lanthanum scandium oxide [P6̄m2] | HSE06 hybrid DFT | computed minimum vertical band gap 3.353 eV | m_h* (harmonic average over directions) 1.481 m₀; vs expt.: LaScO3 (Pnma): band gap = 6.0 eV (onset of optical conductivity)
Si₂GeSn [Ama2], (1 0 0) facet, 8.0 Å layer with hydrogen surface passivation | sX-LDA | computed minimum vertical band gap 1.226 eV